DFT results

When molybdomenite (lead selenite) is calculated with LDA, the volume is 14.9 Å³/atom. Experimentally, it has a volume of 15.93 Å³/atom (diffraction). We ran PET-OMat-S (machine-learned potential) on TiWAgCu$_{2}$ (space group I4mm) and found that its volume is 14.7 Å³/atom. We ran PBEsol on TiTaO$_{4}$ (space group Cmmm) and found that its volume is 11.1 Å³/atom. We ran PET-OMat-S (machine-learned potential) on W$_{2}$CoIr$_{3}$ (space group R-3m) (remark: not the ground state) and found that its volume is 14.7 Å³/atom. When Sc$_{5}$AlN$_{6}$ (space group P31m) is calculated with PET-OMat-S (machine-learned potential), the volume is 13.1 Å³/atom. When NiPt (space group P-6m2) is calculated with MEAM (force field), the volume is 13.2 Å³/atom. We ran PBEsol+D3(BJ) on ZnCd$_{3}$Te$_{4}$ (space group P-43m) and found that its volume is 31.8 Å³/atom. When zinc-blende ZnSe (space group F-43m) is calculated with r²SCAN, the volume is 22.7 Å³/atom. Experimentally, ZnSe (F-43m) has a volume of 22.55 Å³/atom (diffraction). We ran SevenNet-l3i5 (machine-learned potential) on HfSn3O8 (space group C2/m) and found that its volume is 12.7 Å³/atom. We ran PBE+D3(BJ) on In$_{3}$Ga$_{9}$Te$_{2}$SeS$_{9}$ (space group P31m) and found that its volume is 24.5 Å³/atom. When gallium phosphide (space group C2/m) is calculated with PBEsol, the volume is 20.2 Å³/atom. Experimentally, GaP (F-43m) has a volume of 20.24 Å³/atom (diffraction). When HfZrN$_{2}$ (space group P4/mmm) is calculated with PBEsol, the volume is 11.6 Å³/atom. When Zn$_{3}$SeTe$_{2}$ (space group C222) is calculated with PBEsol, the volume is 26.0 Å³/atom. We ran Stillinger-Weber (force field) on CdHgZn$_{6}$Se$_{8}$ (space group Cm) and found that its volume is 24.0 Å³/atom. We ran PBEsol on Al5PSb2As2 (space group Cm) and found that its volume is 24.7 Å³/atom. When Li4Mg2AuGa (space group R3m) is calculated with SevenNet-l3i5 (machine-learned potential), the volume is 17.4 Å³/atom.